Computed values

1. cubic Li2S, (110) facet, 8.1 Å thick: HSE06@PBE ionization energy 6.1 eV
2. rhombohedral Al4C3 (#166), neutral aluminum monovacancy (V_Al) (site 2 of 2), 28-site supercell: r2SCAN (remark: doubtful) total spin magnetic moment of the cell 0.393 Bohr magnetons, maximum local spin moment 0.316 Bohr magnetons
3. body-centered cubic Mo: optB86b-vdW N(E) within ~0.4 eV of E_F 0.654 states/eV per atom, free-carrier plasma energy averaged over all directions 8.748 eV, ρ × λ (directional average) 5.907 10⁻¹⁶ Ω m² [observed: plasma energy 5.78 eV (from infrared Drude fit, optical); Mo (Im-3m): product of resistivity and mean free path 6.2 10⁻¹⁶ Ω m² (film, 295 K, by Fuchs' model, Fuchs-Sondheimer fit of resistivity against thickness)]
4. Lu4IrCuZn2 (#166): PBEsol (remark: without LO-TO splitting) highest-frequency Γ mode without LO–TO splitting 154 cm⁻¹
5. PtMo3Te4Se4 (#6): vdW-DF (remark: doubtful: it includes the strain energy of another functional's geometry) mixing enthalpy with respect to Pmm2 PtMo3Te8 and Pmm2 PtMo3Se8 4.669 meV per atom
6. ordered PbSe0.5Te0.5 (#99), (110) facet, 9.5 Å thick: LDA electron affinity χ 4.3 eV
7. Ta2AsP (Imm2): PET-OMAD-S (machine-learned potential) atomic volume 16 Å3/atom
8. Li2IrGa (F-43m), (110) surface, 6.3 Å film: PBEsol N(E) within ~0.2 eV of E_F 0.238 states/eV per atom
9. B11 TiAg (P4/nmm), (100) surface, 8.6 Å film: RPBE (remark: doubtful: it includes the strain energy of another functional's geometry) surface formation energy 1.5 J/m^2
10. alpha-quartz GeO2 (P3121), (0001) surface, 11.6 Å film: PBE+D3(BJ) surface formation energy 0.8 J/m^2
11. NbSiAs (#129), vanadium on the niobium site, site fraction 1/8: PBEsol substitution energy E_sub 0.7 eV
12. RuCo2, (100) film, about 9 Å thick ({10-12} on the underlying hexagonal axes): r2SCAN net magnetic moment μ 1.3 μB per atom